Computed values

| Compound | Space group | Method | Remark | Heat of formation [eV/atom] | observed |
|---|---|---|---|---|---|
| tetragonal RuAl | P4/mmm | HSE06 hybrid DFT | doubtful: it includes the strain energy of another functional's geometry | -0.8 | RuAl (Pm-3m): formation enthalpy -109 kJ/mol, or -0.5649 eV/atom (calorimetry) |
| orthorhombic MoAu5 | Cmmm | MACE-MPA-0 (machine-learned potential) | not the ground state | 0.2 | - |